DFT results

La2ScAl3O9 (Cmmm), at 3 GPa by GGA-PBEsol -> lattice constant a 5.247 Å, lattice constant b 15.68 Å, lattice constant c 3.705 Å, density 5.970 g/cm³, mean distance to the nearest neighbour 1.988 Å, mean distance from the Sc site to its 12 nearest neighbours 2.575 Å
HfTa2Nb2N5 (I4mm) by GGA-PBEsol -> lattice constant a 3.097 Å, lattice constant c 22.32 Å, density 12.35 g/cm³, mean distance to the nearest neighbour 2.180 Å, shortest distance from Nb to its first shell of neighbours 2.195 Å, longest distance from Nb to its first shell of neighbours 2.373 Å
Ni4In7Sb (R3m) by GGA-PBE -> lattice constant a 4.400 Å, lattice constant c 43.56 Å, density 7.913 g/cm³, mean distance to the nearest neighbour 2.676 Å, shortest distance from Sb to its first shell of neighbours 2.650 Å, longest distance from Sb to its first shell of neighbours 2.678 Å
vacancy-ordered double perovskite Cs2PdI6 by GGA-PBEsol -> lattice constant a 11.17 Å, density 5.399 g/cm³, mean distance to the nearest neighbour 2.968 Å, shortest distance from Pd to its first shell of neighbours 2.687 Å, longest distance from Pd to its first shell of neighbours 2.687 Å; vs experimental value: a = 11.332 Å (single crystal, single-crystal X-ray diffraction)
Ge3STe2 (I4/mmm) by r²SCAN -> lattice constant a 4.114 Å, lattice constant c 17.33 Å, density 5.720 g/cm³, mean distance to the nearest neighbour 2.782 Å
Na3Fe3MnO8 (R-3m) by PBE+U -> lattice constant a 6.026 Å, lattice constant c 16.50 Å
Ga2SeS, isolated sheet by GGA-PBEsol -> lattice constant a 3.671 Å, mean distance to the nearest neighbour 2.408 Å, height between the outermost atoms 4.727 Å
DyMnSi (Pnma) by GGA-PBE -> lattice constant a 6.956 Å, lattice constant b 4.107 Å, lattice constant c 7.713 Å
Ge2Bi2SeTe4 (Cm), +1% biaxial strain in the (001) plane by GGA-PBEsol -> lattice constant a 13.58 Å, lattice constant b 6.102 Å, lattice constant c 9.419 Å, density 6.894 g/cm³, mean distance to the nearest neighbour 2.835 Å, shortest distance from Se to its first shell of neighbours 2.822 Å
In3Sb (Pmm2) by LDA -> lattice constant a 3.111 Å, lattice constant b 5.359 Å, lattice constant c 6.079 Å, density 7.638 g/cm³, mean distance to the nearest neighbour 3.111 Å, shortest distance from In to its first shell of neighbours 3.111 Å
Pd5NiTe6 (P-3m1) by GGA-PBE -> lattice constant a 4.183 Å, lattice constant c 17.00 Å, density 8.744 g/cm³, mean distance to the nearest neighbour 2.772 Å, shortest distance from Ni to its first shell of neighbours 2.719 Å, longest distance from Ni to its first shell of neighbours 2.722 Å
B1 PbS by GGA-PBE -> lattice constant a 5.999 Å, density 7.360 g/cm³, mean distance to the nearest neighbour 3.000 Å, shortest distance from S to its first shell of neighbours 3.000 Å, longest distance from S to its first shell of neighbours 3.000 Å; vs experimental value: a = 5.935 Å (rock salt, 300 K), density 7.5 g/cm³ (300 K)
Hf6Ni16Sn6Ge (Fm-3m) by GGA-PBE -> lattice constant a 12.04 Å
V2Te3 (R-3) by GGA-PBE -> lattice constant a 6.854 Å, lattice constant c 18.48 Å, density 6.421 g/cm³, mean distance to the nearest neighbour 2.756 Å, shortest distance from V to its first shell of neighbours 2.754 Å, longest distance from V to its first shell of neighbours 3.082 Å
RuCuAl2 (Cmmm), -1% biaxial strain in the (100) plane by GGA-PBEsol -> lattice constant a 5.793 Å, lattice constant b 23.80 Å, lattice constant c 3.006 Å, density 7.006 g/cm³, mean distance to the nearest neighbour 2.545 Å, shortest distance from Ru to its first shell of neighbours 2.526 Å
B2 TaRu (Pm-3m) by GGA-PBEsol -> lattice constant a 3.141 Å, density 15.11 g/cm³, mean distance to the nearest neighbour 2.720 Å; vs experimental value: a = 3.187 Å (diffraction); TaRu (L1_0, P4/mmm): density 14.83 g/cm³
Pb2ZrNbO6 (P4mm) by r²SCAN -> lattice constant a 5.802 Å, lattice constant c 4.225 Å, density 8.109 g/cm³, mean distance to the nearest neighbour 2.090 Å, shortest distance from Pb to its first shell of neighbours 2.546 Å, longest distance from Pb to its first shell of neighbours 2.546 Å
La2CdS4 (I-42d) by GGA-PBE -> lattice constant a 8.625 Å, lattice constant c 9.010 Å, density 5.138 g/cm³, mean distance to the nearest neighbour 2.752 Å; vs experimental value: La2CdS4 (Th3P4 type, I-43d): density 5.19 g/cm³ (calculated from X-ray cell)
Na2NiVO4 (Imma) by PBE+U -> lattice constant a 6.172 Å, lattice constant b 6.314 Å, lattice constant c 8.710 Å
Y2Si3N4O3 (P-42_1m) by GGA-PBE -> lattice constant a 7.639 Å, lattice constant c 4.940 Å, density 4.218 g/cm³, mean distance to the nearest neighbour 1.804 Å; vs experimental value: a = 7.597, c = 4.908 Å (melilite (akermanite type))
orthorhombic SrRuO3 by r²SCAN -> lattice constant a 5.527 Å, lattice constant b 7.851 Å, lattice constant c 5.567 Å, density 6.508 g/cm³, mean distance to the nearest neighbour 2.086 Å, shortest distance from Ru to its first shell of neighbours 1.986 Å; vs experimental value: a = 5.537, b = 7.852, c = 5.573 Å (300 K, neutron powder diffraction, on the paper's own axes), density 6518 kg/m³ (orthorhombic perovskite)
CoRuAl2 (P4/mmm), -3% uniaxial strain along [001] by GGA-PBEsol -> lattice constant a 2.941 Å, lattice constant c 5.619 Å, density 7.309 g/cm³, mean distance to the nearest neighbour 2.499 Å, shortest distance from Ru to its first shell of neighbours 2.531 Å, longest distance from Ru to its first shell of neighbours 2.531 Å
CaCo2B2O6 (I4cm) by PBE+U -> lattice constant a 8.967 Å, lattice constant c 6.089 Å
BiNbO4 (Cmmm) by GGA-PBEsol -> lattice constant a 7.172 Å, lattice constant b 7.265 Å, lattice constant c 3.215 Å, density 7.253 g/cm³, mean distance to the nearest neighbour 2.032 Å, shortest distance from O to its first shell of neighbours 1.932 Å; vs experimental value: BiNbO4 (phase not stated): density 7.297 g/cm³ (from XRD lattice parameters)